Simulation summary

HSE06 run on TaNb₂C₃ (P6̄2c) finished: cell volume per atom = 12.0 Å³/atom
r²SCAN run on InGa3AlAs2Sb3 (Cm), at 3 GPa finished: cell volume per atom = 26.2 Å³/atom
r²SCAN run on AlYPd2 (P4/mmm) finished: cell volume per atom = 17.5 Å³/atom
r²SCAN run on HfTi2CN (Imm2) finished: cell volume per atom = 12.7 Å³/atom
PBEsol run on BaMg₅P₄ (P3̄m1) finished: cell volume per atom = 21.8 Å³/atom
SevenNet-l3i5 (machine-learned potential) run on perovskite Ti₃AlC finished: cell volume per atom = 14.6 Å³/atom
r²SCAN run on PtNi₄ (I4/m), -1.5% axial strain in the [110] direction finished: cell volume per atom = 11.6 Å³/atom
MACE-MPA-0+D3(BJ) (machine-learned potential) run on body-centered cubic sulfur hexafluoride, under an applied pressure of 4 GPa finished: cell volume per atom = 12.5 Å³/atom [experiment: SF6 (C2/m) at ambient pressure: volume 12.64 Å³/atom (diffraction)]
N12 run on KInO₂ (P6₃/mmc), +1% equibiaxial strain in (112̄0) finished: cell volume per atom = 14.5 Å³/atom
r2SCAN+SOC run on Ca₂ScSe₃ (Immm) finished: cell volume per atom = 23.8 Å³/atom
rVV10 run on PdSe₂Cl₆ (P1̄), under an applied pressure of 4 GPa finished: cell volume per atom = 22.9 Å³/atom [experiment: PdSe2Cl6 (C2/c) at ambient pressure: volume 26.91 Å³/atom (diffraction)]
HSE06 run on Sr₂SeH₂ (I4/mmm) finished: cell volume per atom = 20.3 Å³/atom
optB88-vdW run on GaAlN2 (R3m), +2.4% biaxial strain in the (0001) plane finished: cell volume per atom = 11.6 Å³/atom
PET-OMAD-S (machine-learned potential) run on Be₂Si₂Bi₃Sb (C2) finished: cell volume per atom = 26.0 Å³/atom
PET-MAD-S 1.6 (machine-learned potential) run on CaTaN2 (R-3m) finished: cell volume per atom = 12.1 Å³/atom
HSE06 run on Mn2AlSi (P4/mmm) finished: cell volume per atom = 11.7 Å³/atom